orthorhombic MgScInS₄ (Imma, orthorhombic) by PET-OMAD-S (machine-learned potential) => formation energy -1.3 eV per atom
rhombohedral WTe₂ (tungsten ditelluride) (R3m, rhombohedral) by rev-vdW-DF2 => calculated energy band gap 0.8 eV; vs lab value: WTe2 (1T', 6-layer polytype): band gap 0.06 eV (quantum spin Hall monolayer on bilayer graphene/6H-SiC, ARPES)
ZnWS4 (P2/c) by r2SCAN+rVV10 => average distance from W to its 6 nearest neighbors 2.387 Å
orthorhombic Hf₂ZrGa₃ (Cmmm, orthorhombic), ε_biax = +2.25% in the (001) plane by optB88-vdW => volume per atom 19 Å³ per atom
InGa3As2Bi2 (Amm2) by hybrid DFT (HSE06) (remark: doubtful: it includes the strain energy of another functional's geometry) => formation energy -0.2 eV per atom
Cu3TiS2Te2 (Cmm2) by MS-PBEl => calculated energy band gap 0.0 eV
hexagonal HfZrMoN₃ (P-6m2, hexagonal) by PET-MAD-S 1.6 (machine-learned potential) => arithmetic mean of the Voigt and Reuss shear moduli 151.9 GPa, modulus of elasticity (Hill average) 377.7 GPa, elastic constant C11 455.1 GPa, elastic constant C12 157.4 GPa, elastic constant C13 123.6 GPa, elastic constant C33 489.5 GPa
tetragonal RbLiWO₄ (I-4, tetragonal) by hybrid DFT (HSE06) => volume per atom 19 Å³ per atom
orthorhombic Cu₂In (Cmcm, orthorhombic), ε_biax = +1.5% in the (001) plane by r2SCAN+D3(BJ)-ATM => N(E) within ~0.2 eV of EF 0.266 states/eV per atom, E_strain 2.012 meV/atom, average in-plane stress (tensile positive) 1.546 GPa
Ca2Al7GaO14 (P1) by DFT (LDA) => electron band mass 0.42 m₀
CuNiO2 (C2/m), -0.5% biaxial strain in the (001) plane by DFT (PBEsol) => net spin moment 0.2 μ_B/atom
tetragonal YNi₂Ga₂C (P4/mmm, tetragonal) by DFT (r2SCAN) => volume per atom 14 Å³ per atom
YScAl2N4 (C2/m) by DFT (r2SCAN) => mean distance d_avg of the 6 nearest atoms from the Al site 2.138 Å
monoclinic CaPbC₄N₄S₄ (C2, monoclinic) by BEEF-vdW => volume per atom 20 Å³ per atom
cubic RbLi₂Sb (Fm-3m, cubic) by HSE12 => calculated energy band gap 1.9 eV
cubic LuRu (Pm-3m, cubic) by PET-OMAD-S (machine-learned potential) => volume per atom 18 Å³ per atom; vs lab value: volume 18.45 Å³/atom (diffraction)
orthorhombic MgB₂C₂ (Pnnm, orthorhombic) by hybrid DFT (HSE06) => calculated energy band gap 2.2 eV
tetragonal La₅Te (P4/mmm, tetragonal) by HISS => N(E) within ~0.2 eV of EF 0.875 states/eV per atom
trigonal Na₂BaS₂ (P-3m1, trigonal) by DFT (r2SCAN) => average lattice thermal conductivity at 300 K 3.137 W/(m·K), 300 K lattice thermal conductivity (LTC) transverse to the c axis 3.437 W/(m·K), κL along the c axis at 300 K 2.537 W/(m·K), directionally averaged lattice thermal conductivity at 300 K without isotope scattering 3.144 W/(m·K)
SiO2 (C2/m) by DFT (r2SCAN) => formation energy -2.8 eV per atom; vs lab value: SiO2 (low-quartz, P3121): formation enthalpy -910.6 kJ/mol (298 K)
cubic GaVO₄ (gallium vanadate) (Fd-3m, cubic) by r2SCAN+D3(BJ)-ATM => lowest zone-center optical phonon frequency (negative if imaginary) 118.0 cm-1, ⟨ε∞⟩ 4.393, polarization-averaged long-wavelength refractive index 2.096, birefringence (ne − no) 0.000
monoclinic NiFe (C2/m, monoclinic) by DFT (r2SCAN) => N(E) within ~0.4 eV of EF 0.624 states/eV per atom, spin polarization P close to the Fermi level -56.90 %, largest on-site spin moment 2.955 Bohr magnetons; vs lab value: NiFe (alloy, Fm-3m): ordered moment 2.6 μB (for Fe, neutron diffuse scattering)
tetragonal YVSe₄ (I4₁/a, tetragonal) by hybrid DFT (HSE06) => lowest zone-center optical phonon frequency (negative if imaginary) 42.90 cm-1
rhombohedral NbHfCN (R3m, rhombohedral) by PET-OMat-S (machine-learned potential) => volume per atom 12 Å³ per atom